compound; space group; observed; theory; remark; result
Be2Se3TeZn2; #25; -; GGA-PBE; -; "relative permittivity εr (electronic contribution, averaged over directions) 7.088; long-wavelength index of refraction (isotropic average) 2.662"
CdGeO6SiZn; #146; -; GGA-PBEsol; -; "relative permittivity εr (electronic contribution, averaged over directions) 4.261; long-wavelength index of refraction (isotropic average) 2.064; birefringence (ne − no) 0.010"
AgF6GaK2; #225; -; GGA-PBE; -; "relative permittivity εr (electronic contribution, averaged over directions) 2.332; long-wavelength index of refraction (isotropic average) 1.527; birefringence (ne − no) 0.000"
Al3GaO6; #146; -; GGA-PBEsol; -; "relative permittivity εr (electronic contribution, averaged over directions) 3.519; long-wavelength index of refraction (isotropic average) 1.876; birefringence (ne − no) -0.017"
M-YTaO4; C2/c; -; GGA-PBEsol; -; "relative permittivity εr (electronic contribution, averaged over directions) 4.700; long-wavelength index of refraction (isotropic average) 2.168"
I2LaO2Y; #74; -; PBE+D3(BJ); -; "relative permittivity εr (electronic contribution, averaged over directions) 4.963; long-wavelength index of refraction (isotropic average) 2.228"
CdMgO3Zn; #8; -; GGA-PBEsol; doubtful; "relative permittivity εr (electronic contribution, averaged over directions) 5.266; long-wavelength index of refraction (isotropic average) 2.295"
zinc-blende ZnS; F-43m; electronic permittivity 5.2 (sphalerite); PBE+U+D3(BJ); -; relative permittivity εr (electronic contribution, averaged over directions) 5.755
Sc2Ti2O7; C2/m; -; LDA; -; relative permittivity εr (electronic contribution, averaged over directions) 4.719
AlIn2O6Sc; #146; -; GGA-PBEsol; -; "relative permittivity εr (electronic contribution, averaged over directions) 4.554; long-wavelength index of refraction (isotropic average) 2.134; birefringence (ne − no) -0.072"
Ag4BrCl3; Pm-3m; -; GGA-PBE; -; "relative permittivity εr (electronic contribution, averaged over directions) 5.167; long-wavelength index of refraction (isotropic average) 2.273; birefringence (ne − no) 0.000"
F4NaSc; #166; F4NaSc (hexagonal): refractive index 1.431 (at 589 nm, in the basal plane); GGA-PBE; -; "relative permittivity εr (electronic contribution, averaged over directions) 2.373; long-wavelength index of refraction (isotropic average) 1.541; birefringence (ne − no) -0.003"
Al2B3GaN6; #8; -; GGA-PBEsol; -; "relative permittivity εr (electronic contribution, averaged over directions) 5.074; long-wavelength index of refraction (isotropic average) 2.252"
SnSiC2; P63mc; -; GGA-PBE; -; relative permittivity εr (electronic contribution, averaged over directions) 8.464
Cl3Ga; #12; -; PBE+D3(BJ); -; "relative permittivity εr (electronic contribution, averaged over directions) 3.498; long-wavelength index of refraction (isotropic average) 1.870"
MgO2S3Zn4; #44; -; GGA-PBEsol; doubtful; "relative permittivity εr (electronic contribution, averaged over directions) 5.651; long-wavelength index of refraction (isotropic average) 2.377"
InN2Sc; #166; -; GGA-PBEsol; -; "relative permittivity εr (electronic contribution, averaged over directions) 9.116; long-wavelength index of refraction (isotropic average) 3.019"
beta-AlGaO3; -; -; GGA-PBEsol; -; "relative permittivity εr (electronic contribution, averaged over directions) 3.593; long-wavelength index of refraction (isotropic average) 1.896"
HfTiO4; P21/m; HfTiO4 (orthorhombic, Pbcn): refractive index 2.2 (film, at 550 nm, annealed, XPS Hf:Ti 0.38:0.62); GGA-PBEsol; -; "relative permittivity εr (electronic contribution, averaged over directions) 3.580; long-wavelength index of refraction (isotropic average) 1.892"
O6Sr2TiZr; #87; -; r²SCAN; -; "relative permittivity εr (electronic contribution, averaged over directions) 4.841; long-wavelength index of refraction (isotropic average) 2.200; birefringence (ne − no) 0.015"
rock-salt BrK; #225; electronic permittivity 2.35 (squared refractive index extrapolated from visible to infinite wavelength), refractive index 1.539 (at 1701.2 nm, 295.15 K); GGA-PBEsol; -; "relative permittivity εr (electronic contribution, averaged over directions) 2.617; long-wavelength index of refraction (isotropic average) 1.618; birefringence (ne − no) 0.000"
Cl4LiNa3; #221; -; BLYP; -; "relative permittivity εr (electronic contribution, averaged over directions) 2.569; long-wavelength index of refraction (isotropic average) 1.603; birefringence (ne − no) 0.000"
zinc-blende BeSe; #216; electronic permittivity 6.1; GGA-PBE; -; "relative permittivity εr (electronic contribution, averaged over directions) 6.009; long-wavelength index of refraction (isotropic average) 2.451; birefringence (ne − no) 0.000"
tetragonal perovskite O3PbTi; -; electronic permittivity 6.25, refractive index 2.75 (tetragonal, at 589 nm); GGA-PBE; -; "relative permittivity εr (electronic contribution, averaged over directions) 6.152; long-wavelength index of refraction (isotropic average) 2.480"